Computed values

We ran r²SCAN0 on tetragonal Na4UO5 (I4/m) and found that its calculated direct band gap is 5.121 eV.
We ran vdW-DF on Sc3Ni4Zn2 (C2/m) and found that its electronic density of states near the Fermi level (within about 0.2 eV) is 0.617 states/eV per atom.
We ran r²SCAN+D3(BJ) on trigonal ZrTaSe2Te2 (P-3m1) (P = 0.5 GPa) and found that its cell length a is 3.725 Å, its cell length c is 12.86 Å, its density is 7.366 g/cm3, its average nearest-neighbor distance is 2.736 Å, its shortest bond length from Ta to its first coordination sphere is 2.792 Å and its maximum first-shell Ta–neighbour separation r_max is 2.792 Å.
When Mg6TeSe5 (C2/m) is calculated with GGA-PBEsol, the transverse wave speed c_T in a polycrystalline solid is 3.074 km/s and the θ_D^el is 366.4 K.
When Nb2Fe3 (I4/mmm) is calculated with r²SCAN, the average volume per atom is 14.1 Å^3/atom.
When BaSrLaTaO6 (Cm) is calculated with r²SCAN, the electron band mass is 0.90 m_e.
We ran r²SCAN on cubic perovskite SrNbO3 (Pm-3m) (+1.6% biaxial strain in the (111) plane) and found that its average volume per atom is 13.4 Å^3/atom. When unstrained SrNbO3 (Pnma) is measured, the volume is 13.07 Å³/atom (diffraction).
When orthorhombic SnSi5Ge6 (C222) is calculated with r²SCAN, the cell length a is 5.636 Å, the lattice parameter b is 16.90 Å, the cell length c is 5.637 Å, the density is 4.298 g/cm3 and the average nearest-neighbor distance is 2.422 Å.
When tetragonal Mg2TiVIr2Zn2 (P-4m2) is calculated with HSE06, the calculated E_g is 0.00 eV.
When trigonal Ag2PtF6 (P-3m1) is calculated with rev-vdW-DF2, the average volume per atom is 13.3 Å^3/atom.
When tetragonal Pt2Al (I4/mmm) is calculated with LDA, the electronic density of states near the Fermi level (within about 0.2 eV) is 0.350 states/eV per atom and the mean Fermi velocity ⟨v_F⟩ is 8.788 10⁵ m/s.
We ran r²SCAN on orthorhombic Ag9Au (Pmmm) and found that its heat of formation is -0.02 eV per atom.
When delta-titanium hydride (Fm-3m) (uniaxial strain ε = -1% along [110]) is calculated with PET-MAD-S 1.6 (machine-learned potential), the strain energy per atom is 0.158 meV per atom and the longitudinal stress in uniaxial tension (+) or compression (−) is -0.695 GPa.
When tetragonal Co3Al2Si (P4/mmm) (ferromagnetic (100) sheets with alternating magnetization) is calculated with PBEsol+SOC, the electronic density of states near the Fermi level (within about 0.4 eV) is 0.600 states/eV per atom, the largest local spin magnetic moment μ_spin is 0.000 μB and the E − E(FM start) is 10.45 meV per Co atom.
When Zr4B2SbS (P-6m2) is calculated with r²SCAN, the average volume per atom is 17.8 Å^3/atom.
When tetragonal Mg4Pt3Hg (P4/mmm) is calculated with PET-OMat-S (machine-learned potential), the second-order elastic constant C44 is 61.98 GPa, the Hill-averaged Poisson ratio is 0.360, the longitudinal wave velocity of the polycrystalline aggregate is 3.607 km/s, the transverse wave speed c_T in a polycrystalline solid is 1.686 km/s and the θ_D^el is 219.9 K.
We ran GGA-PBEsol on LiGa2PSe2 (I-4m2) and found that its calculated E_g is 1.30 eV.
We ran r²SCAN on Ge3Si2C (Cm) (+1% biaxial strain in the (001) plane) and found that its average volume per atom is 17.8 Å^3/atom.
We ran PET-MAD-S 1.6 (machine-learned potential) on tetragonal HfZrIn6 (P4/mmm) and found that its heat of formation is -0.26 eV per atom.
When hexagonal MgSnSeTe (P6_3mc) (in the CdSnSeTe lattice) is calculated with rev-vdW-DF2, the harmonic mean of the directional hole effective masses is 0.468 m_e.
When tetragonal diiron boride (I4/mcm) (P = 1.5 GPa) is calculated with MVS, the electronic density of states near the Fermi level (within about 0.2 eV) is 0.465 states/eV per atom, the degree of spin polarisation around E_F is -56.82 % and the largest local spin magnetic moment μ_spin is 2.431 μB. As measured, Fe2B (tetragonal CuAl2-type, I4/mcm) at ambient pressure has an ordered moment of 1.9 μB (for Fe).
We ran GGA-PBEsol on orthorhombic In2Au4BiSb (Amm2) (uniaxial strain ε = -1.6% along [010]) and found that its average volume per atom is 21.7 Å^3/atom.
We ran SOGGA on orthorhombic TaNb3W2Mo6 (Immm) and found that its electronic density of states near the Fermi level (within about 0.4 eV) is 0.523 states/eV per atom.
When simple cubic phosphorus (P = 2.5 GPa) is calculated with r²SCAN, the electronic density of states near the Fermi level (within about 0.2 eV) is 0.283 states/eV per atom and the mean Fermi velocity ⟨v_F⟩ is 16.72 10⁵ m/s.